When NbO-type ReN is calculated with DFT-r2SCAN, the calculated bandgap energy is 0.00 eV.
When the (11-21) surface of LiHoGe [P-62m] is calculated with DFT-r2SCAN, the surface energy σ is 1.20 J/m².
When Na3LiFe4O12 [R3, no. 146] is calculated with DFT-r2SCAN, the compression modulus is 89 GPa.
When the WS2 (001) surface [Pnma, no. 62] is calculated with DFT-r2SCAN, the surface energy σ is 0.04 J/m².
We ran DFT-r2SCAN on TiGeRuO6 [P2_1, no. 4] and found that its formation enthalpy is -2.10 eV per atom.
We ran r2SCAN+D4 on Bi2ZnTiO6 [C2/m] and found that its magnetic moment per atom is 0.00 Bohr magnetons per atom.
We ran r2SCANh on NaGaH4 [I4_1/amd, no. 141] (remark: the crystal is unstable) and found that its decomposition energy per H2 released is 0.09 eV per molecule.
When Mg2WSe5 [P2, no. 3] is calculated with r2SCAN+rVV10, the calculated bandgap energy is 1.00 eV.
We ran DFT-r2SCAN on Ca2CuFeO3S [P4/nmm, no. 129] and found that its compression modulus is 109 GPa.
We ran DFT-PBEsol on CrTi2N3 [Immm, no. 71] and found that its density is 5.84 g/cm3, its energy relative to the most stable decomposition products is 63 meV atom⁻¹ and its density of states at the Fermi level is 0.36 per eV per atom.
When B17C5 [C2, no. 5] is calculated with DFT-r2SCAN, the formation enthalpy is -0.10 eV per atom.
We ran DFT-r2SCAN on BaSr3Ti2Tc2O12 [P4/mmm, no. 123] and found that its magnetic moment per atom is 0.00 Bohr magnetons per atom.
When Zn3InBi3 [P3m1, no. 156] is calculated with r2SCAN+rVV10, the formation enthalpy is 0.15 eV per atom.
When the (201) surface of BiInO3 [Pnma] is calculated with DFT-r2SCAN (remark: may be polar), the surface energy σ is 0.91 J/m².
We ran DFT-PBEsol on MgZnAlNbO6 [R3, no. 146] and found that its formation enthalpy is -2.55 eV per atom.
We ran r2SCAN+U+rVV10 on Bi2CoO5 [P1] and found that its density is 8.92 g/cm3, its energy relative to the most stable decomposition products is 39 meV atom⁻¹ and its density of states at the Fermi level is 0.21 per eV per atom.
We ran DFT-r2SCAN on Mg2ScV3N6 [C2/m, no. 12] (remark: the magnetic order is undecided) and found that its magnetic moment per atom is 0.00 Bohr magnetons per atom.
We ran r2SCAN+rVV10 on AgAu2BiO [P-1] and found that its formation enthalpy is -0.42 eV per atom.
When ScVAsSe2 [P21/m] is calculated with r2SCAN+rVV10, the density is 5.02 g/cm3, the energy relative to the most stable decomposition products is 235 meV atom⁻¹ and the cohesion energy is 4.63 eV per atom.
We ran diffusion Monte Carlo on cohesion (with LDA's fixed nodes) on pyrochlore Sc2Si2O7 and found that its diffusion Monte Carlo cohesive energy is 6.73 eV per atom.
When YAl3S6 [P-31m] is calculated with r2SCAN+rVV10, the formation enthalpy is -1.48 eV per atom.
We ran DFT-r2SCAN on Ba5Ti2Tc2O13 [Cmcm, no. 63] and found that its magnetic moment per atom is 0.00 Bohr magnetons per atom.
When Cu3FeGaRh3O9 [P3m1, no. 156] is calculated with r2SCAN+U, the spin-spiral energy gain over the lowest collinear state is 21.6 meV per magnetic atom, the spin rotation per unit length along the spiral propagation direction is 768 ° per nm, the spin-spiral wavelength λ is 5 Å and the angle away from parallel or antiparallel alignment for the spiral's nearest rotating spins is 60 deg.
When ScGeNbO6 [Pbcn, no. 60] is calculated with DFT-r2SCAN, the calculated bandgap energy is 2.90 eV.
We ran r2SCAN+U on CsFePO5 [P-1, no. 2] and found that its calculated minimum direct energy gap is 2.83 eV.
When Bi2WTe5 [C2, no. 5] is calculated with r2SCAN+rVV10, the volume per atom is 32.5 Å³/atom.
When Be3N2 [P-3m1, no. 164] is calculated with DFT-r2SCAN, the volume per atom is 6.3 Å³/atom. Experimentally, Be3N2 (Ia-3) has a volume of 6.75 Å³/atom (diffraction).
When YPtTiTe5 [P2_1/m, no. 11] is calculated with r2SCAN+rVV10 (remark: the magnetic order is undecided), the max. atomic moment is 0.18 μ_B, the magnetic polarization J is 0.00 T, the absolute DOS spin polarization at EF is 26 % and the energy advantage of parallel spin alignment over the best alternative arrangement is 0.0 meV per magnetic atom.
We ran DFT-r2SCAN on SrCl2 [P4_2/mnm, no. 136] and found that its density is 2.61 g/cm3, its energy relative to the most stable decomposition products is 50 meV atom⁻¹ and its cohesion energy is 4.27 eV per atom. In experiments on SrCl2 (Fm-3m), the cohesive energy is 302.7 kcal/mol (298 K). In experiments on SrCl2 (cubic, Fm-3m), the density is 3.052 g/cm³ (298 K).
When PrH3 [C2/m, no. 12] is calculated with DFT-r2SCAN, the formation enthalpy is -0.61 eV per atom.
We ran r2SCAN+rVV10 on Bi3S5 [C2/m, no. 12] and found that its magnetic moment per atom is 0.00 Bohr magnetons per atom.
We ran DFT-r2SCAN on BaGa2MoS6 [P2_1, no. 4] and found that its density is 3.73 g/cm3, its energy relative to the most stable decomposition products is 55 meV atom⁻¹ and its cohesion energy is 4.33 eV per atom.